First-principles data

[DFT (PBEsol)] ordered Sn0.25Ge0.75 (space group P3m1): lattice constant a = 4.162 Å, lattice constant c = 13.70 Å, density = 5.440 g/cm³, mean distance to the nearest neighbour = 2.521 Å
[DFT (PBEsol)] Ba2TiSnO6 (space group P4/mmm): formation energy = -2.74 eV per atom
[PBE+D3(BJ)] PtSTe (space group P-6m2): volume = 20.5 Å³ per atom
[MACE-MPA-0 (machine-learned potential)] Cd6Se5Te (space group R3), [0001] axis strained uniaxially by +1%: energy relative to the unstrained cell = 0.512 meV/atom, uniaxial stress, positive in tension = 0.528 GPa
[DFT (PBEsol)] LiNbO3-type MnSnO3, biaxial ε_∥ = -3%, (0001) plane: volume = 11.4 Å³ per atom [expt.: unstrained MnSnO3 (R-3): volume 12.02 Å³/atom (diffraction)]
[r2SCAN meta-GGA] ordered Ga0.2Al0.8P0.8As0.2 (space group R3m), under an applied pressure of 6 GPa: lowest optical phonon at the zone centre (negative if imaginary) = 58.32 cm⁻¹, mean electronic relative permittivity = 7.797, long-wavelength refractive index (mean over directions) = 2.792, birefringence (extraordinary less ordinary index) = -0.005
[DFT (PBE)] Cs3CeF6 (space group Fm-3m): lattice constant a = 10.30 Å, density = 3.963 g/cm³, mean distance to the nearest neighbour = 2.625 Å [expt.: a = 9.93 Å (diffraction)]
[DFT (PBE)] BaTiO3 (space group Pm-3m), cell parameters taken from BaZrO3: mean distance to the nearest neighbour = 2.293 Å, mean distance from the Ti site to its 6 nearest neighbours = 2.118 Å